DFT results

crystal  space group  case  method  result  experiment
Sc2AgAuAl2  P3, trigonal  -  HISS  near-Fermi-level density of states (DOS, window half-width ≈ 0.4 eV) 0.206 states/eV per atom  -
La2ScPd4Sb3  P-4m2, tetragonal  Ag_Pd (site 2 of 3), 25% Ag doping  MGGAC  near-Fermi-level density of states (DOS, window half-width ≈ 0.4 eV) 0.434 states/eV per atom  -
MgPd2  Pnma, orthorhombic  -  r²SCAN+SOC  volume 15.3 A^3/atom  -
MnB2GeO6  R-3, rhombohedral  V_Mn×, supercell size: 40 atoms  r²SCAN+rVV10  total spin magnetic moment of the cell 13 Bohr magnetons; maximum spin magnetic moment on a single atom 3.920 Bohr magnetons  -
AgGa6Sn  P4/mmm, tetragonal  V_Sn×, 32 atoms per supercell, pure elements as reference  GGA-PBEsol  formation enthalpy 0.51 eV  -
ordered Hf0.6Zr0.4S1.6Te0.4  P-3m1, trigonal  V_S× (site 1 of 4), supercell size: 45 atoms  rVV10  near-Fermi-level density of states (DOS, window half-width ≈ 0.4 eV) 0.334 states/eV per atom  -
ZrIBr2  Amm2  Se substituting for I, 1 in 8  HSE06+D3(BJ)  substitution energy E_sub 0.14 eV  -
Ca2N2I  C2/c  -  PET-OMat-S (machine-learned potential)  frequency of the lowest Γ-point optical mode (negative values denote imaginary frequencies) 64.98 cm^-1  -
In2Sn(001)  C2/m, monoclinic  film thickness 6.5 Å  r²SCAN  near-Fermi-level density of states (DOS, window half-width ≈ 0.2 eV) 0.334 states/eV per atom  -
scheelite-type CaMoO4  -  -  r²SCAN  volume 13.0 A^3/atom  volume 12.99 Å³/atom (298 K, diffraction)
Cs2K2CdP2(11-20)  R-3m, rhombohedral  film thickness 8.6 Å  HSE  theoretical electronic band gap 0.87 eV  -
SrRhGa  P4/nmm  (101) surface, 15.0 Å film  PET-OMAD-S (machine-learned potential)  γ_surf 0.85 J m⁻²  -
Nb2Tl5S4Cl9  Immm, orthorhombic  Pb_Tl (6-fold site), 1 out of 10  optB88-vdW  theoretical largest energy gap near the Fermi level 1.223 eV; theoretical HOMO-LUMO gap 0.000 eV  -
Sn3Ge5Si4  Pm  -  HSE  bulk modulus 70 GPa  -
ScNb2Rh9  P4/mmm, tetragonal  Nb_Sc×, supercell size: 48 atoms  r²SCAN  average outward displacement of the defect's nearest neighbors -0.033 Å; maximum displacement of a host atom from its unrelaxed position 0.036 Å  -
Ti3VCN3  R3m, rhombohedral  -  r²SCAN  volume 9.4 A^3/atom  -